Task: estimate the PBEsol result for Cd2ZnSe2Te in P3m1.
Answer: Debye temperature from elastic constants 196.6 K

Q: What does DD-RSH-CAM give for Föppl-structure LiO (ε_[11-20] = -1.5%, uniaxial)?
A: The theoretical minimum direct energy gap is 6.957 eV.
In experiments on unstrained LiO (P63/mmc), the optical gap is 3.0 eV (powder, 295 K, UV/Vis diffuse reflectance).

Task: estimate the vdW-DF-C09 result for palladium indium arsenide (Pd5InAs) in #123 (remark: doubtful: it includes the strain energy of another functional's geometry).
Answer: ΔEf -0.4 eV per atom

Q: What does PBEsol give for scandium copper silver selenide (Sc2CuAgSe4) in #8?
A: The ΔEf is -1.1 eV per atom.

Task: estimate the HSE06 result for intermetallic Sc3Ir2Cu in #65.
Answer: theoretical bandgap energy 0.0 eV

Q: What does r2SCAN give for Br3ClN4Th4 in #107?
A: The conduction-band effective mass is 0.74 m0.

Task: estimate the MACE-MPA-0 (machine-learned potential) result for Al4NP3 in Amm2.
Answer: Hill shear modulus 44.26 GPa, Hill-averaged Young's modulus 115.4 GPa, Poisson's ratio from the Hill-averaged bulk and shear moduli 0.304, empirically estimated Vickers hardness 6.683 GPa, aggregate compressional wave velocity VP 7.916 km/s and transverse acoustic velocity vT in polycrystalline form 4.202 km/s

Q: What does MEAM (force field) give for gamma′-Co3Ti ((110) in-plane biaxial strain of -2.4%) (remark: without LO-TO splitting)?
A: The highest optical phonon frequency at Γ is 310 cm-1.

Task: estimate the HSE06 result for intermetallic ZrVMo in #156.
Answer: N(E) within ~0.2 eV of EF 0.678 states/eV per atom and mean Fermi speed 4.701 10⁵ m/s

Q: What does evGW@r2SCAN give for Al2AsIn2N3 in #5?
A: The theoretical minimum direct energy gap is 0.857 eV.

Task: estimate the MACE-MPA-0 (machine-learned potential) result for CHf3N2V in #107.
Answer: second-order elastic constant C44 115.6 GPa, Poisson's ratio from the Hill-averaged bulk and shear moduli 0.261, aggregate compressional wave velocity VP 5.710 km/s, transverse acoustic velocity vT in polycrystalline form 3.245 km/s and Debye temperature from elastic constants 461.3 K

Task: estimate the r2SCAN result for sodium potassium titanium sulfide (NaK3TiS4) in #215 (in the unit cell of NaAg3TiS4).
Answer: average distance from each atom to its closest neighbor 2.472 angstrom and mean distance between the potassium site and the 4 closest atoms 2.536 angstrom

Q: What does PBEsol give for intermetallic CoPt2Ni in #123?
A: The ΔEf is -0.1 eV per atom.

Task: estimate the WC result for MgZn4S3Se2 in R3m.
Answer: theoretical minimum direct energy gap 1.718 eV

Task: estimate the r2SCAN result for Re3N in P-6m2 (remark: without LO-TO splitting).
Answer: highest optical phonon frequency at Γ 527 cm-1

Q: What does PBEsol give for Lu4N2SSn in #187 (in the unit cell of Sc4SnN2S)?
A: The phonon resistivity ρph perpendicular to c at T = 300 K is 9.209 μΩ cm, the ρc (phonon-limited, 300 K) is 183.9 μΩ cm, the λe-ph is 0.195 and the electron MFP at 300 K is 14.31 nm.